First-principles data

Formula, Space group, System, Functional, Remark, Result, expt.
orthorhombic In2Ti3Hf3, "C222, No. 21", -, WC, -, theoretical bandgap energy 0.00 eV, -
tetragonal Be4CsP3, "P4/mmm, No. 123", +1% [100] uniaxial strain, GAM, -, V/N 17.0 Å³ per atom, -
orthorhombic Ba4SeS2Te, "Pmmm, No. 47", +0.5% [001] uniaxial strain, GGA-PBEsol, -, "theoretical direct gap Eg,dir 1.671 eV", -
trigonal Pt2YMgSi2, "P-3m1, No. 164", -, PET-OMat-S (machine-learned potential), -, lowest Γ-point phonon frequency excluding acoustic modes (imaginary reported as negative) 62.41 cm⁻¹, -
Sr2AuAs, R3m, -, r²SCAN, -, hole effective mass mh* harmonically averaged over directions 1.351 m_e; total-energy difference E − E_Fm-3m 79.98 meV per atom, -
alpha-N, "Pa-3, No. 205", -, vdW-DF3-opt1, without LO-TO splitting, highest-frequency Γ mode without LO–TO splitting 2332 cm⁻¹, highest zone-centre phonon = 2328 cm⁻¹ (Raman)
monoclinic SnBeBaO4, "Cm, No. 8", -, DFT-LDA, doubtful, hole effective mass mh* harmonically averaged over directions 2.640 m_e, -
monoclinic SnHgAg2STe3, "Cm, No. 8", 2 GPa, GGA-PBEsol, -, V/N 29.0 Å³ per atom, -